Calculated properties

At the hybrid DFT (HSE06) level, Mg3PbH2 in Cmcm shows a V/N of 16 Å³ per atom.
According to DFT (PBEsol), rhombohedral Pb4SnS5 in R-3m has a V/N of 25 Å³ per atom.
According to TM, CsSnPBr6 in P312 has a V/N of 40 Å³ per atom.
At the DFT (PBEsol) level, tetragonal Co2AgCu in I-4m2 shows a V/N of 12 Å³ per atom.
At the PET-OMAD-S (machine-learned potential) level, ζ-Fe2N-type CV2 shows a V/N of 11 Å³ per atom. When it is measured, the volume is 10.99 Å³/atom (diffraction).
According to DFT-LDA, tetragonal BaCdPt in P4/nmm has a V/N of 25 Å³ per atom.
At the SevenNet-l3i5 (machine-learned potential) level, monoclinic Ba2SO in Cc shows a V/N of 30 Å³ per atom.
According to DFT (r2SCAN), trigonal FrAg3S2 in P-3m1 has a V/N of 32 Å³ per atom.
At the SevenNet-l3i5 (machine-learned potential) level, trigonal YGeTaO6 in P312 shows a V/N of 13 Å³ per atom.
At the DFT (r2SCAN) level, cubic yttrium monobismuthide (YBi) in Pm-3m shows a V/N of 29 Å³ per atom.
At the PET-OMAD-S (machine-learned potential) level, orthorhombic Na3BrI2 in Imm2 shows a V/N of 41 Å³ per atom.
According to BLYP, trigonal NbWMn4 in P-3m1 has a V/N of 13 Å³ per atom.
According to vdW-DF2, hexagonal TiNi3SiGe in P-6m2 (at 2 GPa) has a V/N of 14 Å³ per atom.
According to WC, tetragonal Sc2HfIn in P4/mmm has a V/N of 22 Å³ per atom.
According to WC, trigonal MgTlO6I in P312 has a V/N of 12 Å³ per atom.
At the DFT (r2SCAN) level, hexagonal bismuth monotelluride (BiTe) in P63/mmc shows a V/N of 33 Å³ per atom. Experiment gives BiTe (P-3m1) a volume of 33.94 Å³/atom (diffraction).
According to PET-OMat-S (machine-learned potential), tetragonal NbPt6Ga in P4/mmm has a V/N of 16 Å³ per atom.
At the hybrid DFT (HSE06) level, cubic BaSiCl6 in Fm-3m shows a V/N of 36 Å³ per atom.
At the MACE-MPA-0 (machine-learned potential) level, monoclinic Rh4CoNiAl6 in C2/m shows a V/N of 13 Å³ per atom.
According to DFT (PBEsol), monoclinic H6InGaN2F6 in Cm has a V/N of 10 Å³ per atom.
At the DFT (r2SCAN) level, cubic Sc3GeN in Pm-3m (at 3 GPa) shows a V/N of 16 Å³ per atom.
At the DFT (PBEsol) level, monoclinic Bi4SiS4 in Cc shows a V/N of 27 Å³ per atom.
According to DFT (r2SCAN), tetragonal SrCaCu2O4 in I4/mmm has a V/N of 13 Å³ per atom.
According to Stillinger-Weber (force field), rhombohedral Cd5S4Se in R3m (-1% isotropic strain within the (0001) plane) has a V/N of 25 Å³ per atom.
According to rVV10, C8H10ClN3O in P-1 (at 1 GPa) has a V/N of 9 Å³ per atom. When C8H10ClN3O (P-1) at ambient pressure is measured, the volume is 10.06 Å³/atom (150 K, diffraction).
According to DFT (r2SCAN), tetragonal La5TiSe4 in I4/m has a V/N of 30 Å³ per atom.
At the rVV10 level, gray As in R-3m (at 1 GPa) shows a V/N of 23 Å³ per atom. In experiments on As (R-3m) at ambient pressure, the volume is 21.52 Å³/atom (299 K, diffraction).
According to optB88-vdW, CO2 in P42/mnm (at 1.5 GPa) has a V/N of 12 Å³ per atom. When CO2 (Pa-3) at ambient pressure is measured, the volume is 14.82 Å³/atom (150 K, diffraction).
At the DFT (r2SCAN) level, Ba6Pt5O15 in R32 shows a V/N of 16 Å³ per atom.
According to DFT (PBEsol), rhombohedral Ga2Al3P5 in R3m has a V/N of 20 Å³ per atom.
At the hybrid DFT (HSE06) level, chalcopyrite magnesium silicon diphosphide (uniaxial [100] strain of +0.5%) shows a V/N of 21 Å³ per atom. In experiments on unstrained MgSiP2 (I-42d), the volume is 20.65 Å³/atom (diffraction).
According to LDA+U, Ti4AlN3 in P63/mmc (+1% biaxial strain in the (10-10) plane) has a V/N of 11 Å³ per atom. Measurements on unstrained Ti4AlN3 (P63/mmc) find a volume of 11.33 Å³/atom (diffraction).